First-principles data

When zinc-blende NbN (space group F-43m) is calculated with r2SCAN, the bulk elastic modulus is 241 GPa. Experimentally, NbN (hexagonal epsilon-NbN, P63/mmc) has a bulk modulus of 360 GPa (powder, synchrotron XRD in diamond-anvil cell).
When InAl2P3 (space group #156) (using the InAl2As3 cell parameters) is calculated with LDA, the bulk elastic modulus is 50 GPa.
We ran PET-OMat-S (machine-learned potential) on CdHg4S5 (space group P3m1) and found that its bulk elastic modulus is 51 GPa.
We ran PBE+D3(BJ) on NaCl-type CdSe (Pnma starting geometry) and found that its bulk elastic modulus is 69 GPa. Experiment gives it a bulk modulus of 74 GPa (6-coordinate, high-pressure phase).
We ran PBEsol on Sr5Cl2Br8 (space group #85) and found that its bulk elastic modulus is 29 GPa.
When RuSe2 (space group #58) is calculated with PBEsol, the bulk elastic modulus is 150 GPa.
We ran EAM (force field) on FePtNi2 (space group #65) and found that its bulk elastic modulus is 195 GPa.
When ZrSn3S6Se2 (space group Cm) is calculated with MACE-MPA-0 (machine-learned potential), the bulk elastic modulus is 32 GPa.
We ran PET-MAD-S 1.6 (machine-learned potential) on LiAg5Pb2 (space group #6) and found that its bulk elastic modulus is 59 GPa.
When CdZnSe2 (space group #160) is calculated with r2SCAN, the bulk elastic modulus is 57 GPa.
We ran PET-MAD-S 1.6+D3(BJ) (machine-learned potential) on Ga2AlAs3 (space group #119) and found that its bulk elastic modulus is 67 GPa.
When fluorite-type AuGa2 is calculated with CHGNet 0.3.0 (machine-learned potential), the bulk elastic modulus is 71 GPa.
We ran PW91 on rock-salt LaS and found that its bulk elastic modulus is 80 GPa. In experiments on it, the bulk modulus is 83 GPa (fcc).
We ran SevenNet-0 (machine-learned potential) on Zr10Al3P3 (space group #189) and found that its bulk elastic modulus is 101 GPa.
We ran PET-MAD-S 1.6 (machine-learned potential) on AuCu3Sn4 (space group #51) and found that its bulk elastic modulus is 82 GPa.
When WTa3O8 (space group #47) is calculated with PET-OMat-S (machine-learned potential), the bulk elastic modulus is 221 GPa.